When monoclinic Bi2Te5Zn2 (space group P2/m, #10) is calculated with the learned potential PET-MAD, at its own relaxed structure and not DFT's, the equilibrium volume predicted by a machine-learned interatomic potential is 33.34 A^3/atom, the MLFF-predicted E_form after MLFF relaxation is -0.376 eV per atom and the ML-potential decomposition energy (negative if stable, all structures relaxed with the same potential) is 50 meV atom⁻¹.
As measured, SnSb (Fm-3m) has a density of 6.94 g/cm³ (B1). When rocksalt tin antimonide (space group Fm-3m, #225) is calculated with r2SCAN+rVV10, the density ρ is 7.02 g/cm^3, the atomization energy per atom is 3.14 eV per atom and the DOS at EF is 0.367 per eV per atom.
We ran r2SCAN+rVV10 on Ta3Al3Bi4 (space group I-43d) and found that its density ρ is 9.95 g/cm^3, its energy above the lowest-energy combination of other phases is 958 meV atom⁻¹, its atomization energy per atom is 3.88 eV per atom and its DOS at EF is 0.74 per eV per atom.
We ran r2SCAN on trigonal Al2FeTa (space group P-3m1, #164) and found that its formation energy per atom is -0.15 eV per atom.
We ran r2SCAN+DMFT at 600 K with a fixed double counting, paramagnetic on Fe11Ni9Si12 (space group Amm2) (double counting: fixed, bands: r2scan, kelvin: 600) and found that its DMFT spectral gap in the paramagnetic state is 0.0 eV and its largest single-axis instantaneous local moment from dynamical mean-field theory is 1.89 Bohr magnetons.
We ran r2SCAN on monoclinic Cu3MoO6 (space group C2/c, #15) and found that its formation energy per atom is -1.21 eV per atom.
Experiment gives MgTe (F-43m) a band gap of 3.6 eV. When tetragonal magnesium telluride (space group P42/mmc, #131) is calculated with HSE06, the theoretical Eg (direct) is 0.90 eV and the theoretical Eg^SOC is 0.73 eV.
We ran r2SCAN on trigonal N6NbSi2Ta (space group P3m1, #156) and found that its theoretical bandgap is 2.31 eV.